Computed values

compound & symmetry & expt. & functional & theoretical band gap [eV] \\
\hline
indium monosulfide (InS) & C2/m, No. 12 & InS (orthorhombic, Pnnm): band gap = 2.11 eV (single crystal, 10 K, optical absorption) & rVV10 & 0.32 \\
MoNiGa & P-62m & - & HSE03 & 0.00 \\